{"compound": "Pa₂RuSb₄", "space_group": "P-4m2, no. 115", "method": "DFT-PBE", "atomic volume [Å³ per atom]": 25.4}
{"compound": "lead(II) chloride", "space_group": "Fm-3m, no. 225", "method": "r²SCAN+rVV10", "atomic volume [Å³ per atom]": 28.1, "measured": "PbCl2 (Pnma): volume 25.91 Å³/atom (diffraction)"}
{"compound": "LiCaP", "space_group": "P6₃/mmc, no. 194", "method": "r²SCANh", "atomic volume [Å³ per atom]": 19.2}
{"compound": "RbPdAuCl₄", "space_group": "P2₁/m, no. 11", "method": "r²SCAN+rVV10", "atomic volume [Å³ per atom]": 28.6}
{"compound": "sodium antimonate", "space_group": "Im-3, no. 204", "method": "DFT-r2SCAN", "atomic volume [Å³ per atom]": 11.4, "measured": "NaSbO3 (R-3): volume 12.92 Å³/atom (diffraction)"}
{"compound": "Li₅V₃O₈", "space_group": "C2/m, no. 12", "method": "r²SCAN+U", "atomic volume [Å³ per atom]": 8.5}
{"compound": "PbHfF₆", "space_group": "R-3m, no. 166", "method": "DFT-HSE06", "atomic volume [Å³ per atom]": 14.8}
{"compound": "CaGaSiH", "space_group": "P-3m1, no. 164", "method": "DFT-r2SCAN", "atomic volume [Å³ per atom]": 17.1, "measured": "CaGaSiH (P3m1): volume 17.26 Å³/atom (diffraction)"}
{"compound": "EuCN2", "space_group": "I4/mcm", "method": "r²SCAN+rVV10", "atomic volume [Å³ per atom]": 13.2}
{"compound": "NiMnV2O6", "space_group": "P1", "method": "r²SCAN+U", "atomic volume [Å³ per atom]": 10.2}
{"compound": "LiLuGe₂O₆", "space_group": "P-31c, no. 163", "method": "DFT-r2SCAN", "atomic volume [Å³ per atom]": 10.1}
{"compound": "EuRhSi", "space_group": "I4₁md, no. 109", "method": "DFT-r2SCAN", "atomic volume [Å³ per atom]": 20.9}
{"compound": "Rb3InHfO5", "space_group": "C2/m", "method": "DFT-r2SCAN", "atomic volume [Å³ per atom]": 16.3}
{"compound": "YSc₂NbN₄", "space_group": "I4/mmm, no. 139", "method": "DFT-r2SCAN", "atomic volume [Å³ per atom]": 11.9}
{"compound": "Pa₃Au", "space_group": "Cccm, no. 66", "system": "nonmagnetic calculation", "method": "DFT-r2SCAN", "atomic volume [Å³ per atom]": 23.6}
{"compound": "Cu2PdF6", "space_group": "P21/c", "method": "DFT-r2SCAN", "atomic volume [Å³ per atom]": 12.2}